We ran PBE+D3 on CO<sub>2</sub> [Fddd, no. 70] and found that its volume is 8.3 Å³ per atom. Measurements on CO2 (Pa-3) find a volume of 14.82 Å³/atom (150 K, diffraction).

When Na4BrCl3 [Pm-3m] (+1.5% biaxial strain in the (001) plane) is calculated with PET-MAD-S 1.6 (machine-learned potential), the volume is 23.7 Å³ per atom.

We ran SCAN on the aluminum antimonide AlSb (ε<sub>biax</sub> = +1% in the (001) plane) and found that its volume is 29.7 Å³ per atom. When unstrained AlSb (F-43m) is measured, the volume is 28.86 Å³/atom (diffraction).

When Pt [Fm-3m] is calculated with r²SCAN, the volume is 15.4 Å³ per atom. When it is measured, the volume is 15.08 Å³/atom (diffraction).

We ran PW91 on the cobalt nickel silicide Co<sub>3</sub>NiSi<sub>8</sub> [R-3m, no. 166] and found that its volume is 13.0 Å³ per atom.

When Al<sub>4</sub>S<sub>3</sub>Se<sub>3</sub> [P2/m, no. 10] is calculated with PBE+D3(BJ), the volume is 19.8 Å³ per atom.

We ran MACE-MPA-0 (machine-learned potential) on HfTi2MoSi4 [Pmm2] and found that its volume is 15.4 Å³ per atom.

When Ru<sub>7</sub>Co intermetallic [Amm2, no. 38] is calculated with GGA-PBEsol, the volume is 12.9 Å³ per atom.

When B1 CsF (ε<sub>biax</sub> = +1% in the (001) plane) is calculated with r²SCAN, the volume is 27.6 Å³ per atom. Measurements on unstrained CsF (Fm-3m) find a volume of 27.11 Å³/atom (diffraction).

When Ag<sub>2</sub>CuAl<sub>2</sub> intermetallic [Immm, no. 71] (ε<sub>biax</sub> = +0.5% in the (001) plane) is calculated with GGA-PBE, the volume is 16.0 Å³ per atom.

When the indium gallium antimonide In<sub>2</sub>GaSb<sub>3</sub> [P3m1, no. 156] is calculated with PBE+D3, the volume is 33.9 Å³ per atom.

When Nb5C2N3 [R-3m] (+1.2% biaxial strain in the (0001) plane) is calculated with SevenNet-l3i5 (machine-learned potential), the volume is 11.3 Å³ per atom.